Calculated properties

| Crystal | Symmetry | Case | Functional | Volume [Å³ per atom] | experiment |
|---|---|---|---|---|---|
| Li2ThSnSe4 | P2/m, No. 10 | - | PBEsol | 24 | - |
| MoGaOCl4 | C2 | - | r²SCAN+rVV10 | 23 | - |
| HfGe | P63/mmc, No. 194 | hexagonal wurtzite as starting point | AM05 | 24 | - |
| Pd2AuSn2 | P3m1, No. 156 | pressure: 3 GPa | PET-OMat-S (machine-learned potential) | 20 | - |
| SrCaAgSb | F-43m, No. 216 | - | WC | 28 | - |
| monoclinic Cu2SiS3 | - | -1.5% equibiaxial strain in (001) | PBEsol | 17 | - |
| CuBiHfS4 | Imma, No. 74 | - | r²SCAN | 22 | - |
| Ta2Si3C5 | P3m1, No. 156 | - | HSE06 | 12 | - |
| lonsdaleite germanium | - | - | vdW-DF2 | 26 | Ge (Fd-3m): volume 22.64 Å³/atom (298 K, diffraction) |
| TiCu2Ga | P4/mmm, No. 123 | - | SevenNet-l3i5 (machine-learned potential) | 14 | - |
| Ag2HgPbS2Te2 | Fmm2, No. 42 | - | r²SCAN+SOC | 30 | - |
| ZrTiAg | I4mm, No. 107 | [100] axis strained uniaxially by -2% | EAM (force field) | 20 | - |
| Si4C3Ge | Pmm2, No. 25 | +1% equibiaxial strain in (001) | rev-vdW-DF2 | 13 | - |
| In4NP2As | Cm | - | PBEsol | 23 | - |
| MgZn5CdS7 | Cm, No. 8 | - | PBEsol | 20 | - |
| Ta5Mo3 | Im-3m, No. 229 | - | r²SCAN+rVV10 | 17 | - |